Cd$_{2}$GeSiN$_{4}$ (I$\bar{4}$2m) (on the lattice of Zn2GeSiN4) was studied in HSE06, where its theoretical bandgap equals 2.71 eV.

Within LDA, Ag2PbSnO4 (P-6m2) (remark: doubtful: the gap is so narrow that the bands may be crossed or inverted) is found to have a theoretical bandgap of 0.14 eV.

PbMg2Zn2SeTe4 (Cm) was studied in r2SCAN, where its theoretical bandgap equals 1.57 eV.

Within N12-SX, monoclinic AgCNS (-1.5% uniaxial strain along [100]) is found to have a theoretical bandgap of 3.44 eV. Experiment gives AgCNS (C2/c) a band gap of 3.4 eV (powder, nanostructure, diffuse reflectance).